compound, symmetry, case, theory, remark, calculated min. direct gap [eV], measured
InGaSeTe, P3m1, "sheet, 2 layers", DFT-r2SCAN, -, 0.884, -
InAgTe₂, P4̄2₁m, "(100)-oriented surface, 11.0 Å film", DFT-r2SCAN, -, 0.602, "bulk InAgTe2 (I-42d): smallest direct gap = 1.12 eV (300 K, absorption)"
calcium oxide, -, "(001)-oriented surface, 7.2 Å film", HSE06@PBE, -, 4.249, "bulk CaO (Fm-3m): smallest direct gap = 7.08 eV (assigned to Γ though others put the least direct gap at X, at an unstated temperature)"
silicon, -, "(001)-oriented surface, 8.2 Å film, hydrogen-capped", DFT (LDA), -, 1.333, "bulk Si (Fd-3m): smallest direct gap = 3.4 eV (298 K, at Γ)"
zinc-blende InSb, F-43m, "(110) surface, 7.0 Å film", DFT-PBE, -, 0.780, bulk InSb (F-43m): band gap = 0.16 eV
ZrS2, P21/c, -, DFT-PBE, -, 0.921, -
α-bismuth oxide, -, "(010)-oriented surface, 12.1 Å film", DFT-PBEsol, -, 2.343, "bulk Bi2O3 (β, tetragonal, P-421c): band gap = 2.58 eV"
HInO₂, Pmn2₁, "(100)-oriented surface, 4.9 Å film", HSE06@PBE, -, 3.077, "HInO2 (Pmn21): optical gap = 3.7 eV (at an unstated temperature, by diffuse reflectance, on a powder)"
ordered TiNCl₀.₅Br₀.₅, Pmm2, -, RPBE, -, 0.608, -
Sn2Ge2SSe3, Pm, "sheet, 2 layers", DFT-HSE06, "doubtful: the step to a band edge, which was taken from another method's bands, may not hold here", 0.840, -
MgIn2HfO6, P-3m1, -, DFT-r2SCAN, -, 1.937, -
fluorite calcium fluoride, -, -, HSE06@PBE, -, 9.746, smallest direct gap = 12.1 eV (far-UV reflectance)
rock-salt BaS, Fm-3m, "(110) surface, 6.8 Å film", DFT-r2SCAN, -, 1.511, "bulk BaS (NaCl type, Fm-3m): smallest direct gap = 3.94 eV (single crystal, 2 K, direct gap at X point)"
α-tin selenide, Pnma, "2D sheet, 4 layers", HSE06@PBE, -, 1.331, "bulk SnSe (orthorhombic layered Pmcn, Pnma): smallest direct gap = 1.05 eV (300 K, polarised white-light reflection/transmission)"
thorium tetrachloride, I4₁/amd, -, HSEsol, -, 5.362, -
ordered Hf₀.₅Zr₀.₅O₂, Pmmn, "(100)-oriented surface, 3.6 Å film", HSE06@PBE, -, 5.596, -